Computed values

At the MS0 level, monoclinic Ca2KPb2Rb3 (#6) shows an average volume per atom of 53.3 Å³/atom.
At the PBEsol level, rhombohedral Ge4S3SnTe2 (#160) shows an average volume per atom of 22.8 Å³/atom.
In experiments on unstrained GeS2 (I-42d), the volume is 22.88 Å³/atom (diffraction). At the PBEsol level, tetragonal GeS2 (#122) (-1% biaxial strain parallel to (100)) shows an average volume per atom of 23.0 Å³/atom.
As measured, BrNdS (P21/c) has a volume of 27.81 Å³/atom (diffraction). According to PBEsol, tetragonal BrNdS (#129) has an average volume per atom of 23.6 Å³/atom.
Measurements on unstrained CdTe (F-43m) find a volume of 34.01 Å³/atom (diffraction). At the PBEsol level, wurtzite CdTe (-1.6% biaxial strain parallel to (10-10)) shows an average volume per atom of 33.3 Å³/atom.
At the r2SCAN level, monoclinic Ge3PbTe4 (#6) shows an average volume per atom of 30.2 Å³/atom.
At the LDA level, ThCr2Si2-type BaRu2As2 (I4/mmm) shows an average volume per atom of 20.3 Å³/atom.
At the SevenNet-l3i5 (machine-learned potential) level, zinc-blende BeS (-2% biaxial strain parallel to (001)) shows an average volume per atom of 14.2 Å³/atom.